Calculated properties

| Compound | Space group | Case | expt. | Theory | Remark | Theoretical band gap [eV] |
|---|---|---|---|---|---|---|
| AlGa5N6 | No. 157 | - | - | optB88-vdW | - | 2.2 |
| ordered W0.75Mo0.25Se2 | No. 44 | +0.8% biaxial strain in the (010) plane | - | PBE+D3(BJ) | - | 0.8 |
| Ni2CoRu2Si10 | No. 160 | - | - | DFT (LDA) | - | 0.0 |
| Sr2SbTaO6 | No. 87 | on the lattice of Ca2SbTaO6 | - | HSE06@PBE | - | 2.7 |
| Hf5SiN8 | No. 216 | - | - | DFT-PBEsol | - | 1.0 |
| ordered Zr0.5Ti0.5Se2 | No. 10 | +1% biaxial strain in the (100) plane | - | DFT (LDA) | - | 0.0 |
| Al2Ni4NbTi | No. 123 | - | - | AM05 | - | 0.0 |
| ordered Ge0.5Si0.5O2 | No. 5 | - | - | PBE+D3 | - | 4.1 |
| Al5P2As2Sb | I-4m2 | - | - | mBJ | - | 1.5 |
| VReIr6 | P-6m2 | -1.5% biaxial strain in the (10-10) plane | - | DFT-PBE | - | 0.0 |
| CrSnO5 | No. 6 | - | - | DFT (r2SCAN) | - | 0.6 |
| ordered PtGe0.25Si0.75 | No. 26 | - | - | DFT-PBE | - | 0.0 |
| SnPbSTe | No. 160 | - | - | HSE06@PBE | - | 0.2 |
| NbF5 | I4/m | on the lattice of BiF5 | - | HSE06@PBE | - | 7.1 |
| SnAs2S4 | No. 62 | - | - | hybrid DFT (HSE06) | - | 1.3 |
| Ta5ZrC6 | No. 10 | -1% biaxial strain in the (001) plane | - | DFT-PBEsol | - | 0.0 |
| TaSi2C3 | No. 8 | - | - | DFT-PBE | - | 0.0 |
| H4MgO2BrCl | No. 8 | on the lattice of H4MnO2BrCl | - | hybrid DFT (HSE06) | - | 5.6 |
| NaSi2N3 | No. 36 | -2.4% uniaxial strain along [010] | - | DFT-PBE | - | 4.4 |
| Hg3Zn3S3TeSe2 | No. 157 | - | - | DFT-PBEsol | doubtful: the gap is so narrow that the bands may be crossed or inverted | 0.1 |
| RbY2CuS4 | Cmcm | on the lattice of KY2CuS4 | - | r2SCANh | - | 1.7 |
| hexagonal NiMg2 | - | +0.5% biaxial strain in the (11-20) plane | - | DFT-PBEsol | - | 0.0 |
| AgIrCo2 | No. 25 | - | - | optB88-vdW | - | 0.0 |
| cubic perovskite HgCsF3 | - | +2.4% biaxial strain in the (001) plane, other dimensions held | - | HSE06@PBE | - | 2.5 |
| AlScGa2O6 | No. 146 | - | - | AM05 | - | 4.0 |
| ordered CsZnSbSe0.5S2.5 | No. 8 | - | - | DFT (LDA) | - | 0.8 |
| ordered In0.75Al0.25N | No. 8 | - | - | HSE06@PBE | - | 1.4 |
| InBi2SbTe6 | - | two-dimensional structure, +0.5% biaxial strain in its plane | - | DFT-PBE | - | 0.6 |
| Li2TaNbO6 | R3 | +3% biaxial strain in the (0001) plane | - | HSE06@PBE | - | 5.9 |
| ordered Ga0.25In0.25Al0.5N | No. 123 | at 8 GPa | - | HSE06@PBE | - | 2.6 |
| ordered In0.5Al0.5P | No. 115 | +1% biaxial strain in the (001) plane | In0.5Al0.5P (zincblende random alloy, F-43m): smallest direct gap = 2.6 eV (film, low-temperature optical absorption) | GW (G0W0 from PBE) | - | 2.2 |
| CaH4CdO4 | - | two-dimensional structure | - | optB88-vdW | - | 3.1 |